Calculated properties

Calculations on Mg3Sb2 (P-3m1) (with -1.5% equibiaxial strain applied parallel to (0001)) with DFT-PBEsol yield an a of 4.484 Å and a c-axis lattice parameter of 7.238 Å. When unstrained Mg3Sb2 (La2O3 type (D5_2), P-3m1) is measured, a = 4.57, c = 7.23 Å.
Calculations on TaSiC2 (P3m1) with DFT-PBEsol yield an a of 3.196 Å and a c-axis lattice parameter of 5.515 Å.
With DFT-PBE, we obtain for GeSi2 (Imm2) an a of 3.937 Å, a b-axis length of 11.80 Å, a c-axis lattice parameter of 5.562 Å, a ρ of 3.310 g/cm³, an average distance from each atom to its closest neighbor of 2.389 Å and a minimum pair distance r_min (H atoms omitted) of 2.369 Å.
Calculations on Ga on the Sn site in SnSi2Ge3 (P3m1) (1 out of 4) with DFT-PBEsol yield an a of 4.006 Å, a c-axis lattice parameter of 9.990 Å, an average of the 4 shortest interatomic distances from the doping site of 2.434 Å and a ΔV/V (per-atom volumes) of -2.167 %.
Calculations on γ-Si3N4 (Fd-3m) with DFT-r2SCAN yield an a of 7.730 Å. Experimentally, it has a = 7.738 Å (spinel-type high-pressure modification).
With DFT-PBEsol, we obtain for P on the Te site (next to 1 Cu and 3 Ga) in CuGaTe2 (R3m) (dopant: P, 7.14%) an a of 4.195 Å, a c-axis lattice parameter of 20.57 Å, an average of the 4 shortest interatomic distances from the doping site of 2.351 Å and a ΔV/V (per-atom volumes) of -2.899 %.
With DFT-PBE, we obtain for FeNiB2 (Pmn21) an a of 3.074 Å, a b-axis length of 5.196 Å, a c-axis lattice parameter of 3.960 Å, a ρ of 7.149 g/cm³, an average distance from each atom to its closest neighbor of 1.966 Å and a minimum nearest-neighbour distance of 1.846 Å.
With DFT-PBEsol, we obtain for dhcp Al an a of 2.837 Å and a c-axis lattice parameter of 9.325 Å.
With DFT-r2SCAN, we obtain for Nb on the Ti site in HfZrTi2Si8 (Cm) (1 out of 4) an a of 7.199 Å, a b-axis length of 7.230 Å, a c-axis lattice parameter of 7.334 Å, an average of the 10 shortest interatomic distances from the doping site of 2.702 Å and a ΔV/V (per-atom volumes) of 0.554 %.
Calculations on 1T-TaS2 with r2SCAN+D3(BJ) yield an a of 3.364 Å, a c-axis lattice parameter of 5.916 Å, a ρ of 7.020 g/cm³, an average distance from each atom to its closest neighbor of 2.465 Å and an average spacing between neighboring layers of 5.916 Å. Measurements on it find a = 3.366, c = 5.898 Å (powder XRD refinement) and a density of 7.1 g/cm³ (1s, pycnometry).
With DFT-PBEsol, we obtain for Sb substituting for Te (3-fold site) in CsGdCdTe3 (Cmcm) (1 in 18) an a of 4.459 Å, a b-axis length of 16.85 Å, a c-axis lattice parameter of 11.66 Å, an average of the 3 shortest interatomic distances from the doping site of 2.999 Å and a ΔV/V (per-atom volumes) of -0.380 %.
With DFT-r2SCAN, we obtain for Cd3SeS2 (Imm2) an a of 4.216 Å, a b-axis length of 12.65 Å, a c-axis lattice parameter of 5.958 Å, a ρ of 5.019 g/cm³, an average distance from each atom to its closest neighbor of 2.562 Å and a minimum nearest-neighbour distance of 2.546 Å.
With rev-vdW-DF2, we obtain for W on the Mo site in NbMoSe4 (P-6m2) (1 out of 4) an a of 3.375 Å, a c-axis lattice parameter of 12.92 Å, an average of the 6 shortest interatomic distances from the doping site of 2.554 Å and a ΔV/V (per-atom volumes) of 0.063 %.
With DFT-PBE, we obtain for In3AsSb2 (Cm) an a of 7.933 Å, a b-axis length of 13.77 Å and a c-axis lattice parameter of 4.598 Å.
Calculations on Si substituting for Ga in InGaAl2O6 (R3) (1 in 4) with DFT-PBE yield an a of 5.062 Å, a c-axis lattice parameter of 13.52 Å, an average of the 6 shortest interatomic distances from the doping site of 1.857 Å and a ΔV/V (per-atom volumes) of -0.120 %.
With DFT (LDA), we obtain for FeAs2 (Pnnm) an a of 5.218 Å, a b-axis length of 5.873 Å, a c-axis lattice parameter of 2.828 Å, a ρ of 7.882 g/cm³, an average distance from each atom to its closest neighbor of 2.314 Å and a minimum nearest-neighbour distance of 2.314 Å. As measured, FeAs2 (Pnnm) has a = 5.291, b = 5.987, c = 2.88 Å (powder XRD, on the paper's own axes) and a density of 7.4 g/cm³ (loellingite).